Calculated properties

According to MACE-MPA-0 (machine-learned potential), HfTi$_2$SiO$_8$ [No. 35] (remark: without LO-TO splitting) has a maximum zone-center phonon frequency (no LO-TO splitting) of 805 cm-1. At the SevenNet-0 (machine-learned potential) level, HfTi$_2$CuAu$_2$Al$_3$ [No. 38] shows an isotropic shear modulus μ (Hill approximation) of 17.41 GPa, an isotropic Young's modulus in the Voigt–Reuss–Hill (VRH) scheme of 50.07 GPa, a polycrystalline Poisson's ratio ν (Hill average) of 0.438, a longitudinal sound velocity v$_l$ (polycrystalline) of 4.194 km/s, a polycrystalline transverse sound velocity of 1.393 km/s and a θ$_D$ from elastic constants of 184.6 K. According to rVV10, CaGe$_2$Br$_6$ [No. 166] has an electron band mass of 0.39 m_e. According to PBEsol+SOC, SrScZn$_4$ [No. 47] (on the lattice of CaScZn4) has a density of states within about 0.2 eV of the Fermi energy of 0.566 states/eV per atom. According to PBEsol, GaNbO4 [F-43m] has a compression modulus of 91 GPa. According to PBE0, AlTe [No. 166] has a calculated electronic band gap of 2.2 eV. At the r²SCAN level, TiNbWAl [No. 99] shows a lowest zone-centre optic mode frequency (negative when imaginary) of 151.8 cm-1. At the r2SCAN+D3(BJ)-ATM level, Al$_4$CO$_4$ [No. 36] (+1% biaxial strain in the (001) plane) shows a static ε$_r$ of 6. At the HSE06 level, GaAl$_3$N$_3$Sb [No. 8] shows a volume of 15 Å3/atom. At the GFN1-xTB (tight binding) level, Ga$_3$P$_2$As [No. 156] shows a volume of 23 Å3/atom. According to HSE06+BSE, ordered Sr$_{0.5}$Ca$_{0.5}$O [No. 123] (at 4 GPa) has a n$_{BSE}$(589 nm) of 2.041. According to N12, AlB$_2$P$_2$As [No. 44] has a volume of 15 Å3/atom. According to PBEsol, 2H-SiC [P63mc] (+1.5% shear strain between [1-100] and [11-20]) (remark: without LO-TO splitting) has a maximum zone-center phonon frequency (no LO-TO splitting) of 826 cm-1. Measurements on unstrained SiC (3-layer polytype, F-43m) find a highest zone-centre phonon of 795 cm⁻¹ (Raman). At the PET-OMat-S (machine-learned potential) level, HfZr2In9 [Fmmm] shows a compression modulus of 62 GPa. According to LDA, ScNi$_4$Ga [No. 65] has a volume of 12 Å3/atom. According to PBEsol, K4OBrI [I4mm, tetragonal] (remark: without LO-TO splitting) has a maximum zone-center phonon frequency (no LO-TO splitting) of 282 cm-1. At the PBEsol level, PtNO2F6 [Cmmm] (at 1.5 GPa) shows a calculated electronic band gap of 0.0 eV. At the r²SCAN level, In3Al3Sb2As4 [P3m1] shows a directionally averaged hole effective mass (harmonic mean) of 0.174 m_e. According to LDA, ordered MoS$_{0.5}$Se$_{0.5}$Te [No. 160] has a directionally averaged hole effective mass (harmonic mean) of 0.948 m_e, an isotropic shear modulus μ (Hill approximation) of 38.71 GPa, an isotropic Young's modulus in the Voigt–Reuss–Hill (VRH) scheme of 93.99 GPa, an elastic constant C$_{11}$ of 177.4 GPa and an elastic constant C$_{12}$ of 44.98 GPa. At the PBEsol level, K$_2$TlAsI$_6$ [No. 146] shows a compression modulus of 14 GPa. At the SCAN level, LiScPtSi [No. 216] shows a calculated electronic band gap of 1.3 eV. At the r²SCAN level, MgTe [No. 160] (-0.5% biaxial strain in the (0001) plane) shows an a of 4.553 Å, a c lattice constant of 33.70 Å, a density ρ of 3.753 g/cm^3, an average nearest-neighbor distance ⟨d$_{NN}$⟩ of 2.792 Å, a shortest Te nearest-neighbour distance of 2.791 Å and a longest Te bond length in the first coordination shell of 2.801 Å. Experimentally, unstrained MgTe (wurtzite, P63mc) has a density of 3.85 g/cm³. According to PBEsol, NbS [No. 187] has a density ρ of 6.841 g/cm^3, an average nearest-neighbor distance ⟨d$_{NN}$⟩ of 2.501 Å, an a of 3.264 Å, a c lattice constant of 3.287 Å and a shortest interatomic distance involving Nb of 2.501 Å. As measured, it has a = 3.32, c = 3.23 Å (WC type, S-poor, in equilibrium with Nb, X-ray powder diffraction). At the HSE06 level, ordered Ga$_{0.25}$Al$_{0.75}$P$_{0.25}$As$_{0.75}$ [No. 38] (+3% biaxial strain in the (001) plane) shows a calculated direct band gap of 1.630 eV.